First-principles data

Experiment gives unstrained SnSe2 (P-3m1) a volume of 25.64 Å³/atom (diffraction). With PET-OMat-S+D3(BJ) (machine-learned potential), we obtain for 1T-SnSe2 (space group P-3m1) (+2% biaxial strain in the (0001) plane) an average volume per atom of 25 Å^3/atom.
Calculations on InBAsP (space group R3m, No. 160) with PET-MAD-S 1.6 (machine-learned potential) yield an average volume per atom of 19 Å^3/atom.